| Formula | Space group | measured | Method | Atomic volume [Å3/atom] |
|---|---|---|---|---|
| InGa2Al3P6 | P1 | - | PBEsol | 21 |
| HfC | P63/mmc, No. 194 | - | PET-MAD-S 1.6 (machine-learned potential) | 15 |
| TiAs | P63/mmc, No. 194 | - | PET-OMat-S (machine-learned potential) | 17 |
| RbLi2Au3 | P-3m1 | - | PBE | 24 |
| AlN | F-43m, No. 216 | AlN (P63mc): volume = 10.43 Å³/atom (diffraction) | SevenNet-0+D3(BJ) (machine-learned potential) | 10 |
| SnSi5 | P21/m, No. 11 | - | PBEsol | 22 |
| SnSiO4 | Pmn21, No. 31 | - | r2SCAN | 10 |
| AuCu3-type Pt3Pr | - | - | PET-OMat-S (machine-learned potential) | 19 |
| monoclinic NbAlO4 | - | - | PBE | 12 |
| GaIn3Cd2S8 | C2, No. 5 | - | r2SCAN | 25 |
| NaCl-type SnSe | - | volume = 27.27 Å³/atom (diffraction) | LDA | 26 |
| CdBrCl | Cm, No. 8 | - | PBE+D3(BJ) | 27 |
| Si6C3SnGe2 | Cm, No. 8 | - | PET-OMat-S (machine-learned potential) | 17 |
| Te2MoO9 | P-3m1, No. 164 | - | PBE | 14 |
| ZrGeO4 | Cmmm | ZrGeO4 (I41/a): volume = 10.41 Å³/atom (diffraction) | rigid-ion Morse (force field) | 11 |
| cubic perovskite BaNbO3 | Pm-3m | volume = 13.18 Å³/atom (diffraction) | PBE | 14 |
| Hf2Al8ZnMgN12 | Cm, No. 8 | - | PET-OMAD-S (machine-learned potential) | 11 |
| SiSn | Pm | - | GFN1-xTB (tight binding) | 26 |
| 4H-Ag | - | volume = 18.04 Å³/atom (diffraction) | PBE | 18 |
| InRbBr4 | P21/c, No. 14 | - | PBEsol | 34 |
| K3SbSe4 | R3c, No. 161 | volume = 31.74 Å³/atom (diffraction) | r2SCAN | 33 |
| InGaAlP3 | Imm2 | - | PBEsol | 22 |
| NbGaO4 | I-4m2, No. 119 | NbGaO4 (C2): volume = 12.59 Å³/atom (diffraction) | PBEsol | 12 |
| Co2SiGe | P4/mmm, No. 123 | - | PBEsol | 11 |
| Hf3SnO8 | C2/m, No. 12 | - | PBE | 13 |
| Au3Ag2 | Immm | - | PET-OMAD-S (machine-learned potential) | 17 |
| HgCd3Pb2Se2Te4 | Cm, No. 8 | - | PET-MAD-S 1.6 (machine-learned potential) | 34 |
| InSc4N5 | C2/m, No. 12 | - | PET-OMAD-S (machine-learned potential) | 11 |
| zincblende SiGe | - | - | PBEsol | 21 |
| Ga3Al2P5 | Cm | - | MACE-MPA-0+D3(BJ) (machine-learned potential) | 20 |
| GaIn2Sc2N5 | Cm, No. 8 | - | r2SCAN | 11 |
| GeSiO4 | C2221, No. 20 | - | PBE | 15 |